Simulation summary

## trigonal Nb₃ZrBi₂P₂ in P3m1, trigonal
DFT (r2SCAN) results
bulk elastic modulus: 127 GPa

## rhombohedral Ga₂Al₂N₃P in R3m, rhombohedral
PET-MAD-S 1.6 (machine-learned potential) results
bulk elastic modulus: 160 GPa

## SrNbAsO2 in P4/mmm
MACE-MPA-0 (machine-learned potential) results
bulk elastic modulus: 122 GPa

## tetragonal Co₅NiCu in I4mm, tetragonal
PET-OMat-S (machine-learned potential) results
bulk elastic modulus: 172 GPa

## trigonal boron monosulfide in P3̄m1, trigonal
DFT-LDA results
bulk elastic modulus: 55 GPa
measured: BS (rhombohedral r-BS, R-3m): bulk modulus 42.2 GPa (powder, 300 K, synchrotron X-ray diffraction in diamond anvil cell)

## LuSc3Ru6Ni2 in R3m
PET-OMat-S (machine-learned potential) results
bulk elastic modulus: 174 GPa

## trigonal TiSnS₂Se₂ in P3̄m1, trigonal
rVV10 results
bulk elastic modulus: 36 GPa

## orthorhombic Hf₄Zr₂CoBi₂ in Amm2, orthorhombic
MACE-MPA-0 (machine-learned potential) results
bulk elastic modulus: 113 GPa